Cu$_{2}$Ga$_{2}$Se$_{3}$Te in C2, shear strain of +3.6% between the [100] and [010] directions by hybrid DFT (HSE06) -> calculated band gap 1.26 eV
KAg$_{2}$PS$_{4}$ in I$\bar{4}$2m by optPBE-vdW -> calculated smallest direct gap 1.806 eV
lutetium molybdenum oxide Lu$_{2}$MoO$_{6}$ in I$\bar{4}$2m by DFT-PBEsol (remark: doubtful) -> directional harmonic mean hole mass ⟨1/m$_{h}$*⟩⁻¹ 2.079 m₀
manganese silicide Mn$_{5}$Si in Cmmm, under 8 GPa by DFT-PBEsol -> magnetization M 0.47 μB/atom
beta-trigermanium tetranitride by DFT-PBEsol -> min. optical phonon freq. at Γ (imag. as negative) 104.9 cm^-1, direction-averaged optical dielectric constant 5.184, long-wavelength refractive index n$_{∞}$ averaged over polarisation directions 2.277, extraordinary minus ordinary refractive index 0.026; vs experimental value: Ge3N4 (Fd-3m): refractive index = 2.4 (Brillouin scattering combined with laser ultrasonics)
MgYZn2Pb in I-4m2 by r2SCAN-L -> formation energy -0.23 eV/atom
barium strontium manganese oxide Ba$_{2}$SrMn$_{2}$O$_{8}$ in R$\bar{3}$m by PBEsol+U -> magnetization M 0.31 μB/atom
magnesium cadmium sulfide Mg$_{3}$CdS$_{4}$ in P$\bar{4}$3m by DFT (r2SCAN) -> a-axis lattice constant 5.708 Å, mass density 2.800 g/cc, mean nearest-neighbour distance 2.461 Å, smallest first-neighbour distance of magnesium 2.449 Å, distance from Mg to its farthest first-shell neighbor 2.449 Å
intermetallic TiNb$_{5}$ in Cmmm, under 2.5 GPa by HSE03 -> density of electronic states g(E) within roughly 0.2 eV on either side of the Fermi level 1.213 states/eV per atom
barium calcium bromide BaCa$_{2}$Br$_{6}$ in P$\bar{3}$1m, +2.4% [0001] uniaxial strain by DFT (LDA) -> mean atomic volume 34.1 Å3/atom
PtZnGe$_{4}$N$_{4}$ in P4$_{2}$/mcm by r2SCAN+rVV10 (remark: doubtful: it relaxed to a cell whose proportions differ from the given one's by over 8%) -> formation energy 0.96 eV/atom
intermetallic PtAgCu in I4mm, lattice fixed to that of AuAgCu by DFT (LDA) -> density of electronic states g(E) within roughly 0.2 eV on either side of the Fermi level 0.410 states/eV per atom, mean carrier speed at the Fermi energy 7.528 10⁵ m/s
intermetallic Sc$_{3}$Zr in P4/mmm by SCAN+rVV10 -> density of electronic states g(E) within roughly 0.2 eV on either side of the Fermi level 1.480 states/eV per atom, mean carrier speed at the Fermi energy 2.325 10⁵ m/s
Ti$_{3}$NbC$_{3}$N in Amm2 by DFT-PBEsol -> mean atomic volume 10.1 Å3/atom
sodium lanthanum vanadium oxide NaLaVO$_{4}$ in P4/nmm by DFT (r2SCAN) (remark: not the ground state) -> mean atomic volume 12.8 Å3/atom
intermetallic Y$_{3}$PdAg$_{2}$ in P4/mmm, lattice fixed to that of Sc$_{3}$PdAg$_{2}$ by hybrid DFT (HSE06) -> density of electronic states g(E) within roughly 0.2 eV on either side of the Fermi level 0.572 states/eV per atom
TiGaSi in Cmcm, -0.8% uniaxial strain along [010] by DFT (r2SCAN) -> distance from Si to its farthest first-shell neighbor 3.142 Å, mean transverse normal strain 0.157 %
intermetallic W$_{2}$IrNi in Pmm2, -1.5% [100] uniaxial strain by DFT (r2SCAN) -> distance from W to its farthest first-shell neighbor 2.816 Å, mean transverse normal strain 0.385 %
LuScIn in P4/nmm by r2SCAN+SOC -> mean atomic volume 25.7 Å3/atom
strontium lanthanum rhodium nitride SrLaRh$_{2}$N$_{2}$ in P$\bar{4}$m2 by PBEsol+DMFT -> largest lasting magnetic moment of any d shell in the paramagnetic regime 0.068 μB, largest instantaneous d-electron local moment 1.237 μB, quasiparticle mass enhancement 1.102
TaW2Ge6 in C222 by DFT (r2SCAN) -> formation energy 0.08 eV/atom
lanthanum nickel silicide LaNi$_{3}$Si in P4mm, lattice fixed to that of LaPd$_{3}$Si by hybrid DFT (HSE06) -> calculated band gap 0.00 eV
Zr2GaSb3 in P-4m2, +3.6% shear strain between [100] and [001] by DFT (r2SCAN) -> mean nearest-neighbour distance 2.908 Å, smallest first-neighbour distance of antimony 2.777 Å, distance from Sb to its farthest first-shell neighbor 3.537 Å
scandium gallium aluminum nitride ScGa$_{2}$AlN$_{4}$ in P$\bar{4}$m2 by DFT-PBEsol -> formation energy -1.05 eV/atom
Mg$_{4}$N$_{2}$BrI in R$\bar{3}$m by B3LYP+SOC -> calculated band gap 1.20 eV
intermetallic Au$_{3}$Rh in Pm$\bar{3}$m by DFT (LDA) (remark: without LO-TO splitting) -> highest-frequency Γ mode without LO–TO splitting 196 cm^-1
KInO2 in P63/mmc by DFT (r2SCAN) -> a-axis lattice constant 3.305 Å, lattice parameter c 12.23 Å, mass density 5.337 g/cc, mean nearest-neighbour distance 2.343 Å
K2ThSnS4 in P2/m by DFT-PBEsol -> electron band mass 0.87 m₀
Nb$_{2}$CSb in R$\bar{3}$m by DFT (r2SCAN) -> bulk resistivity at room temperature 46.8 uOhm cm
lithium tantalum niobium oxide Li$_{2}$Ta$_{3}$Nb$_{3}$O$_{16}$ in C2 by MACE-MPA-0 (machine-learned potential) -> largest normal-mode wavenumber at the simulation cell's Brillouin-zone center 864.4 cm^-1, E$_{mix}$ (ref. LiTa$_{3}$O$_{8}$ and LiNb$_{3}$O$_{8}$, both C2/c) 0.379 meV/atom
Gd5ScTeO12 in P1 by hybrid DFT (HSE06) -> maximum local spin moment 6.922 μB, E$_{mix}$ (ref. Gd$_{6}$TeO$_{12}$ and Sc$_{6}$TeO$_{12}$, both R$\bar{3}$) 12.03 meV/atom
Cu2CdTiS4 in I-42m, -1.5% uniaxial strain along [100], other dimensions held by DFT (r2SCAN) (remark: doubtful) -> low-frequency dielectric constant 13.0